Ga2GeTe4 in I-4m2 was studied in DFT-PBEsol, where its volume equals 26.4 Å³ per atom.
Within rSCAN, Ti3Fe2Pt intermetallic in P4/mmm, No. 123 is found to have a volume of 13.6 Å³ per atom.
plutonium dodecaboride (PuB12) in Fm-3m, No. 225 was studied in DFT-PBEsol, where its volume equals 7.8 Å³ per atom.
plutonium diselenide (PuSe2) in P4/nmm, No. 129 ((001) biaxial strain, ε = +1%) was studied in DFT-PBEsol, where its volume equals 22.2 Å³ per atom.
ordered SrIrGe0.5Si0.5 in P4mm, No. 99 was studied in DFT-PBEsol, where its volume equals 23.3 Å³ per atom.
Within DFT-PBEsol, ordered Mg0.125Hg0.875S0.5Se0.5 in P3m1, No. 156 is found to have a volume of 26.9 Å³ per atom.
the barium oxide Ba4O3 in R-3m, No. 166 (under an applied pressure of 1 GPa) was studied in MACE-MPA-0 (machine-learned potential), where its volume equals 26.7 Å³ per atom.
Within hybrid DFT (HSE06), Y4N2STeSe in P1, No. 1 is found to have a volume of 23.0 Å³ per atom.
BeMg3Se2Te2 in Pmm2 was studied in SevenNet-l3i5 (machine-learned potential), where its volume equals 27.8 Å³ per atom.
Within DFT-PBEsol, the gold aluminum carbide Au2Al2C3 in R3m, No. 160 (under an applied pressure of 1.5 GPa) is found to have a volume of 13.0 Å³ per atom.
indium trihydride (InH3) in R-3c, No. 167 (under an applied pressure of 10 GPa) was studied in PET-OMAD-S (machine-learned potential), where its volume equals 8.8 Å³ per atom.
Fe3PtPdNi7 intermetallic in Pmmm, No. 47 was studied in EAM (force field), where its volume equals 11.7 Å³ per atom.
Within DFT-PBEsol, ordered Sc0.6In0.2Ga0.2N in Imm2, No. 44 is found to have a volume of 11.2 Å³ per atom.
Within DFT-PBEsol, HfTi7B4N4 in Cm is found to have a volume of 10.2 Å³ per atom.
Within MACE-MPA-0 (machine-learned potential), SrPdP2O6 in R3, No. 146 (remark: doubtful: it relaxed to a cell whose proportions differ from the given one's by over 8%) is found to have a volume of 19.7 Å³ per atom.
the lead cadmium fluoride PbCdF4 in P4/mmm, No. 123 was studied in SevenNet-0 (machine-learned potential), where its volume equals 15.6 Å³ per atom.
CaCdPH in R-3m, No. 166 was studied in DFT-PBEsol, where its volume equals 18.3 Å³ per atom.
Tl4HClBr2 in P2/m, No. 10 was studied in DFT (LDA), where its volume equals 27.6 Å³ per atom.
Within HSEsol, LaHf in Pm-3m is found to have a volume of 27.5 Å³ per atom.
the cobalt palladium platinum telluride CoPd2PtTe6 in R-3, No. 148 was studied in HSE12s, where its volume equals 22.9 Å³ per atom.
Within hybrid DFT (HSE06), Sc3Rh2Pt intermetallic in P4/mmm, No. 123 (remark: doubtful: the k-mesh, or the interpolation on it, may be too coarse) is found to have a volume of 16.9 Å³ per atom.
Within DFT (r2SCAN), MgAuSb in F-43m is found to have a volume of 22.6 Å³ per atom.
When MgVO3 (Cmmm) is measured, the volume is 13.88 Å³/atom (diffraction). MgVO3 in R-3 (no spin) was studied in hybrid DFT (HSE06), where its volume equals 9.8 Å³ per atom.
TiTaNbMo6 intermetallic in P312, No. 149 ((0001) biaxial strain, ε = +1.5%) was studied in DFT-PBEsol, where its volume equals 16.0 Å³ per atom.
the yttrium rhenium platinum silicide Y2RePt3Si4 in P-4m2, No. 115 ((001) biaxial strain, ε = +4.5%) was studied in r2SCAN+SOC, where its volume equals 17.9 Å³ per atom.
the lutetium oxide Lu3O in P6322, No. 182 was studied in hybrid DFT (HSE06), where its volume equals 21.7 Å³ per atom.
Within r2SCAN+D3(BJ), V3Te2Se4 in Cm, No. 8 ([010] axis strained uniaxially by -2%) is found to have a volume of 21.1 Å³ per atom.
ordered SnAs0.75P0.25 in Pm-3m, No. 221 was studied in PET-OMat-S (machine-learned potential), where its volume equals 23.8 Å³ per atom.
MgScGa6 in P4/mmm was studied in PET-OMat-S (machine-learned potential), where its volume equals 18.2 Å³ per atom.
Within MACE-MPA-0 (machine-learned potential), the cesium sodium hafnium sulfide Cs2Na2HfS4 in C222, No. 21 is found to have a volume of 34.6 Å³ per atom.
LaZrNO2 in Pmma, No. 51 was studied in DFT-PBEsol, where its volume equals 14.2 Å³ per atom.
MgIn2SiN4 in I-42m, No. 121 was studied in M06-SX, where its volume equals 12.8 Å³ per atom.